GGA-PBEsol run on TiCoNi₆ in #123 finished: V/N = 10.8 Å³/atom
MACE-MPA-0 (machine-learned potential) run on SnC₇ in #215 finished: V/N = 7.7 Å³/atom
GGA-PBEsol run on Ta₃Ru₄Al in #123 finished: V/N = 14.9 Å³/atom
GGA-PBEsol run on U₃FePt₂Ga₃ in #174 (remark: doubtful) finished: V/N = 17.6 Å³/atom
r²SCAN run on CsRbCa₂Bi₂ in #99 finished: V/N = 44.4 Å³/atom
SevenNet-0 (machine-learned potential) run on wolframite-type NiMoO₄ (remark: not the ground state) finished: V/N = 11.2 Å³/atom
HSE run on Sc₄As₃Se in #221 finished: V/N = 20.3 Å³/atom
GGA-PBEsol run on PoSe in #123 finished: V/N = 29.3 Å³/atom
r²SCAN run on HfW₃Pd₄Si₄ in #6 finished: V/N = 14.8 Å³/atom
r²SCAN run on La4SnPbGe4 in P4/m finished: V/N = 26.9 Å³/atom
rev-vdW-DF2 run on Hg₄TeSO₈ in #3 finished: V/N = 18.3 Å³/atom
GGA-PBEsol run on In8GaSn6 in R-3 finished: V/N = 26.0 Å³/atom
rVV10 run on Hf2TaSn2Se10 in C2/m finished: V/N = 26.2 Å³/atom
GGA-PBEsol run on Nb₅Pd₂ in #139 finished: V/N = 16.7 Å³/atom
HSE run on SrZnO2 in Pnma finished: V/N = 13.8 Å³/atom; vs experiment: volume = 13.90 Å³/atom (diffraction)
r2SCAN+D3(BJ) run on MgAl2Se4 in R-3m finished: V/N = 23.8 Å³/atom
PET-MAD-S 1.6 (machine-learned potential) run on LaPdGeN in P4/nmm finished: V/N = 17.4 Å³/atom
GGA-PBEsol run on Nb3VAu2 in Amm2 finished: V/N = 16.5 Å³/atom
HSE run on Zr₂O in #136 finished: V/N = 15.8 Å³/atom
rVV10 run on Ni₂TeSe₃ in #166 finished: V/N = 21.2 Å³/atom
GGA-PBEsol run on Sc₅SbSe₅ in #12 finished: V/N = 22.0 Å³/atom
r2SCAN+D3(BJ) run on HfZrSn₂Se₈ in #2 finished: V/N = 26.4 Å³/atom
GGA-PBEsol run on MgBePb₂As₄ in #82 finished: V/N = 25.8 Å³/atom
MACE-MPA-0 (machine-learned potential) run on RuRh₄Ni in #6 finished: V/N = 13.6 Å³/atom